Ce2Ni21B6 (Fm-3m): calculated and measured properties

Volume
- calculated, DFT-r2SCAN: 10.26 Å³/atom
- lab: 10.50 Å³/atom (diffraction)